[PET-OMAD-S (machine-learned potential)] C (space group Fd-3m): average volume per atom = 6 A^3/atom; vs measured: volume 5.67 Å³/atom (303 K, diffraction)
[PBE] gamma-CuI (space group F-43m, cubic), P = 2 GPa: average volume per atom = 27 A^3/atom; vs measured: CuI (F-43m) at ambient pressure: volume 27.74 Å³/atom (diffraction)
[r²SCAN] AlTaO4 (space group P1), Cm order with 62% unlike pairs: calculated energy band gap = 4.2 eV
[PBE] Al4 Mg1 O8 Zn1 (space group F-43m, cubic), -2% uniaxial strain parallel to [001]: calculated smallest valence-to-conduction band gap at the same k-point = 4.320 eV
[HSE06@PBE] In1 Li1 O2 (space group R-3m, rhombohedral): calculated energy band gap = 3.9 eV; vs measured: In1 Li1 O2 (tetragonal, I41/amd): band gap 4.0 eV (powder, UV-vis diffuse reflectance)
[PET-OMAD-S (machine-learned potential)] As4 Ta1 W1 (space group Cmmm, orthorhombic): bulk modulus = 151 GPa
[PBEsol] NaCl-type CuCl: G_Hill = 10.18 GPa, E_VRH = 29.24 GPa, elastic stiffness coefficient c11 = 90.34 GPa, elastic stiffness coefficient c44 = 9.59 GPa, polycrystalline transverse sound velocity = 1.393 km s⁻¹; vs measured: CuCl (F-43m): Young's modulus 24.8 GPa; CuCl (zincblende, F-43m): shear modulus 8.78 GPa (Hill average from single-crystal stiffnesses, ultrasonic pulse), transverse speed of sound 1.456 km/s (Hill average from single-crystal stiffnesses, ultrasonic pulse)
[WC] Al1 Cu2 In1 O4 (space group P-3m1, trigonal): calculated energy band gap = 0.5 eV
[r²SCAN] C1 Ge1 Si1 Sn1 (space group P3m1, trigonal), under biaxial strain of +0.8% in the (0001) plane: average volume per atom = 19 A^3/atom
[PBE] Hf2 O8 Si1 Sn1 (space group P-1, triclinic), under biaxial strain of +1% in the (010) plane (remark: doubtful: it includes the strain energy of another functional's geometry): strain energy = -3.854 meV atom⁻¹
[HSE06@PBE] β-InGaO3: calculated smallest valence-to-conduction band gap at the same k-point = 3.094 eV; vs measured: band gap 3.3 eV (β-Ga2O3 type, approximate)
[PBEsol] Mg4 O5 Zn1 (space group I4/m, tetragonal), under biaxial strain of +1% in the (001) plane: electron effective mass m* = 0.32 m_0
[r²SCAN] Cu3 Nb1 S2 Se2 (space group Cmm2, orthorhombic), +1% equibiaxial strain in (001), other strain components zero: nearest-neighbor distance averaged over all atoms = 2.356 angstrom, shortest center-to-vertex distance in the Se coordination polyhedron = 2.440 angstrom, maximum distance from Se to its first-shell neighbors = 2.494 angstrom
[PBE] Au1 Li3 O3 (space group P42/mnm, tetragonal): calculated energy band gap = 1.9 eV
[PBE] B1 KF: electron effective mass m* = 0.55 m_0
[LDA] Bi2 Li5 Na1 (space group P3m1, trigonal): minimum optical phonon frequency ω_min at the Γ point (imaginary modes negative) = 38.71 cm^-1
[r²SCAN] Cs1 Fe1 S2 (space group Immm, orthorhombic), uniaxially strained by +1.5% along [010], zero transverse strain (remark: doubtful): electron effective mass m* = 4.68 m_0
[MS2] Nb1 S4 W1, ultrathin sheet: calculated energy band gap = 0.0 eV
[LDA] O6 Pb2 Ti1 Zr1 (space group R3m, rhombohedral), under biaxial strain of +1.6% in the (0001) plane (remark: doubtful): electron effective mass m* = 1.37 m_0
[r2SCAN+rVV10] As1 Eu1 Fe2 P1 (space group I4mm, tetragonal), -1.6% uniaxial strain parallel to [100]: highest spin moment of any atom = 6.440 Bohr magnetons
[LDA] Hg4Se3Te (space group Pmm2): calculated energy band gap = 0.0 eV
[PBEsol] Cd1 F2, ultrathin sheet, uniaxial Δa/a0 = +3.2% at fixed transverse dimensions, with a the shortest lattice vector: electron effective mass m* = 0.55 m_0
[PET-OMat-S (machine-learned potential)] H2PbCr2As2O10 (space group C2/m): bulk modulus = 83 GPa
[PBE] SnSiO4 (space group P63) (remark: without LO-TO splitting): highest-frequency Γ mode without LO–TO splitting = 1105 cm^-1